{"formula": "Al1 B1 Ga2 N3 Sb1", "sg": "Pm, no. 6", "xc": "r2SCAN", "volume [Å³ per atom]": 13.0}
{"formula": "F6 Ga1 In1 Sn1", "sg": "P3, no. 143", "xc": "rVV10", "elastic constant C13 [GPa]": 11.20, "elastic constant C33 [GPa]": 17.94, "elastic constant C44 [GPa]": 13.11, "Poisson's ratio (Hill average)": 0.285, "longitudinal speed of sound in a polycrystal [km/s]": 2.766, "transverse speed of sound in a polycrystal [km/s]": 1.517}
{"formula": "Au1 Cs1 P1 Rb1", "sg": "Ama2, no. 40", "xc": "HSE06", "computed band gap [eV]": 1.58}
{"formula": "Ge3 S1 Se1 Sn3 Te4", "sg": "Cm, no. 8", "xc": "PET-OMat-S (machine-learned potential)", "formation energy [eV per atom]": -0.23}
{"formula": "Ag1 Au4 Ti1", "sg": "C2/m, no. 12", "xc": "optB88-vdW", "remark": "doubtful: it includes the strain energy of another functional's geometry", "formation energy [eV per atom]": -0.20}
{"formula": "SrV2O6 (strontium metavanadate)", "sg": "C2/m, no. 12", "case": "(010) biaxial strain, ε_∥ = +2.4%, ε_⊥ = 0", "xc": "PBEsol", "computed smallest direct gap [eV]": 2.746}
{"formula": "Ca5S4Se", "sg": "C2/m", "xc": "HSE06", "computed smallest direct gap [eV]": 3.704, "hole mass (harmonic mean over directions) [m_e]": 0.534}
{"formula": "δ-TaNO", "case": "-3% (001) biaxial strain", "xc": "r2SCAN", "lowest optical phonon at the zone centre (negative if imaginary) [cm⁻¹]": 119.3}
{"formula": "Al1 Ir1 Nb6", "sg": "Pm-3, no. 200", "xc": "PET-OMat-S (machine-learned potential)", "lowest optical phonon at the zone centre (negative if imaginary) [cm⁻¹]": 116.1}
{"formula": "Ir1 Pd1 Pt2", "sg": "P4/mmm, no. 123", "xc": "r2SCAN", "lowest optical phonon at the zone centre (negative if imaginary) [cm⁻¹]": 84.29}
{"formula": "Ac1 Li2 Na1 P2", "sg": "P-3m1, no. 164", "xc": "MACE-MPA-0 (machine-learned potential)", "bulk modulus [GPa]": 51}
{"formula": "MnRu4Ga3", "sg": "R-3m", "xc": "PET-OMat-S (machine-learned potential)", "remark": "not the ground state", "volume [Å³ per atom]": 13.7}
{"formula": "LaYCuGe", "sg": "Amm2", "xc": "PBEsol", "Poisson's ratio (Hill average)": 0.296, "longitudinal speed of sound in a polycrystal [km/s]": 4.074, "transverse speed of sound in a polycrystal [km/s]": 2.192, "elastic Debye temperature [K]": 254.3}
{"formula": "Al1 Ga2 In1 Sb4", "sg": "R3m, no. 160", "xc": "LDA", "lowest optical phonon at the zone centre (negative if imaginary) [cm⁻¹]": 32.09}
{"formula": "orthorhombic perovskite lanthanum scandate", "case": "+2.4% axial strain along [010] at fixed cross-section", "xc": "r2SCAN", "static dielectric constant": 33.3, "measured": "unstrained LaScO3 (Pnma): static permittivity 30 (298 K)"}
{"formula": "Pd (palladium)", "case": "+0.8% (110) biaxial strain", "xc": "LAK", "volume [Å³ per atom]": 16.5, "measured": "unstrained Pd (Fm-3m): volume 14.71 Å³/atom (diffraction)"}
{"formula": "Br1 Cl1 Ge1", "sg": "C2/m, no. 12", "case": "under 4 GPa pressure", "xc": "rVV10", "volume [Å³ per atom]": 24.9}
{"formula": "ordered HgS0.75Te0.25", "sg": "Pmn2_1, no. 31", "xc": "PET-OMat-S (machine-learned potential)", "volume [Å³ per atom]": 29.3}
{"formula": "Fr1 I2 K1", "sg": "R-3m, no. 166", "case": "-3% (0001) biaxial strain", "xc": "r2SCAN", "lattice constant a [Å]": 5.109, "lattice constant c [Å]": 27.30, "density [g/cm³]": 4.164, "mean distance to the nearest neighbour [Å]": 3.647, "shortest distance from K to its first shell of neighbours [Å]": 3.563, "longest distance from K to its first shell of neighbours [Å]": 3.563}
{"formula": "ordered Al1.5Ga0.5O3", "sg": "Pc, no. 7", "case": "+2% axial strain along [010] at fixed cross-section", "xc": "r2SCAN", "remark": "without LO-TO splitting", "highest zone-center phonon [cm⁻¹]": 763}
{"formula": "Hf2 N2 O1", "sg": "I4/mmm, no. 139", "xc": "M06-2X", "computed smallest direct gap [eV]": 5.859}
{"formula": "B1 Li1 Se2", "sg": "I-42d, no. 122", "case": "under 1.5 GPa pressure", "xc": "r2SCAN", "lattice constant a [Å]": 5.644, "lattice constant c [Å]": 8.713, "density [g/cm³]": 4.205, "mean distance to the nearest neighbour [Å]": 2.179, "shortest distance from Li to its first shell of neighbours [Å]": 2.516, "longest distance from Li to its first shell of neighbours [Å]": 2.516}
{"formula": "Br6 Cs1 Li2 Sb1", "sg": "R-3, no. 148", "xc": "LDA", "volume [Å³ per atom]": 33.0}
{"formula": "Hf1 Pt4 Y1 Zn2", "sg": "P-6m2, no. 187", "xc": "PET-OMat-S (machine-learned potential)", "formation energy [eV per atom]": -0.93}